First-principles data

* tetragonal Ta2Co (I4/mcm, #140): r2SCAN (remark: without LO-TO splitting) highest zone-center phonon frequency 328 cm⁻¹
* orthorhombic PbCl2, at 8 GPa: r2SCAN lattice constant a 7.111 Å, lattice constant b 4.365 Å, lattice constant c 8.725 Å, density 6.821 g/cm³, mean distance to the nearest neighbour 2.848 Å, shortest distance from Pb to its first shell of neighbours 2.812 Å [measured: PbCl2 (Pnma): a = 7.608, b = 4.525, c = 9.03 Å (on the paper's own axes); PbCl2 (Pnma) at ambient pressure: density 5.85 g/cm³ (specific gravity)]
* Rb2HfIBr5 (I4mm), +2.25% shear strain between [110] and [001]: AM05 theoretical band gap 2.67 eV
* trigonal KInW2O8 (P-3m1, #164): r2SCAN volume 17.8 Å³ per atom [measured: KInW2O8 (P-3c1): volume 17.56 Å³/atom (diffraction)]
* BaRh2Sb2 (I4/mmm): HSE06 (remark: without LO-TO splitting) highest zone-center phonon frequency 227 cm⁻¹
* tetragonal CoNi2Zn3 (P4/mmm, #123): LAK (remark: doubtful: it includes the strain energy of another functional's geometry) formation energy -0.01 eV per atom
* tetragonal Zr3Sc3Ru2Pd4 (I4/mmm, #139), +0.8% isotropic strain within the (110) plane: PBEsol density of states within about 0.4 eV of the Fermi level 0.686 states/eV per atom, energy relative to the unstrained cell 1.715 meV/atom, mean in-plane stress, positive in tension 1.869 GPa
* tetragonal KAg2SbSe4 (I-42m, #121), -1% isotropic strain within the (100) plane: PBEsol volume 27.9 Å³ per atom